When InGa4Sb5 (R3m) is calculated with LDA, the volume is 29.0 Å³/atom.
We ran GGA-PBE on Ba₃Bi₄Cr₈ (P6₃mc) and found that its volume is 24.7 Å³/atom.
When NbO2 (I41/a) is calculated with MACE-MPA-0 (machine-learned potential), the volume is 12.2 Å³/atom.
When Ba2TiSnO6 (P4/mmm) (+1% biaxial strain in the (100) plane) is calculated with GGA-PBEsol, the volume is 13.5 Å³/atom.
As measured, unstrained FeZn13 (C2/m) has a volume of 14.66 Å³/atom (293 K, diffraction). We ran GGA-PBE on FeZn13 (C2/m) (+2% biaxial strain in the (001) plane) and found that its volume is 14.9 Å³/atom.
When AlGa₄InP₆ (P3m1) is calculated with GFN1-xTB (tight binding), the volume is 22.8 Å³/atom.
We ran r²SCAN on RuCu2Al6 (I4/mmm) (at 3 GPa) and found that its volume is 15.7 Å³/atom.
We ran PBE+D3(BJ) on In4TeSeS2 (P3m1) (P3m1 order with 0% unlike pairs) and found that its volume is 29.2 Å³/atom.
We ran GGA-PBE on ordered InP₀.₅Sb₀.₅ (R3̄m) and found that its volume is 25.1 Å³/atom.
When CoCu₅Ni₄ (P6̄m2) (-1.5% biaxial strain in the (0001) plane) is calculated with rev-vdW-DF2 (remark: doubtful), the volume is 10.8 Å³/atom.
When unstrained TiNi (P21/m) is measured, the volume is 13.69 Å³/atom (diffraction). We ran optB86b-vdW on TiNi (P4/nmm) (+2% biaxial strain in the (001) plane) and found that its volume is 13.7 Å³/atom.
When Mo₂W₅ (I4/mmm) (-1.2% biaxial strain in the (001) plane) is calculated with GGA-PBEsol, the volume is 15.5 Å³/atom.
In experiments on O7V2Zn2 (C2/m), the volume is 12.71 Å³/atom (diffraction). When β-O₇V₂Zn₂ (C2/m) is calculated with GGA-PBE, the volume is 13.1 Å³/atom.
We ran GGA-PBEsol on LiNa₂O₄Sb (P6̄m2) (-0.5% biaxial strain in the (0001) plane) and found that its volume is 12.9 Å³/atom.
Experimentally, AuLi2Sb (F-43m) has a volume of 16.71 Å³/atom (diffraction). When AuLi₂Sb (F4̄3m) is calculated with GGA-PBEsol, the volume is 17.2 Å³/atom.
In experiments on unstrained Fe2NaO3 (P-3m1), the volume is 10.42 Å³/atom (diffraction). We ran MACE-MPA-0 (machine-learned potential) on Fe₂NaO₃ (P3̄m1) (+1.5% uniaxial strain along [1-100]) (remark: not the ground state) and found that its volume is 11.2 Å³/atom.
When In3GaN4 (P3m1) is calculated with GFN1-xTB (tight binding), the volume is 16.1 Å³/atom.
When cubic double perovskite BiCs₂I₆Na (-1.5% biaxial strain in the (111) plane) is calculated with r²SCAN, the volume is 46.5 Å³/atom.
When O₆Pb₂SnTi (I4/m) is calculated with GGA-PBEsol, the volume is 12.7 Å³/atom.
When AuBiO₈Te₂ (P2) (at 8 GPa) is calculated with GGA-PBEsol, the volume is 13.0 Å³/atom.
When Fe₃NiPt (P4mm) is calculated with GGA-PBEsol, the volume is 12.0 Å³/atom.
We ran GFN1-xTB (tight binding) on MoNbS₈W₂ (P3m1) (-1% biaxial strain in the (0001) plane) and found that its volume is 16.7 Å³/atom.
When Ga₂InP₃ (Cmc2₁) (-1% uniaxial strain along [100]) is calculated with PET-OMAD-S (machine-learned potential), the volume is 21.7 Å³/atom.
When BiCo₂In (P2₁) (at 4 GPa) is calculated with GGA-PBE, the volume is 16.4 Å³/atom.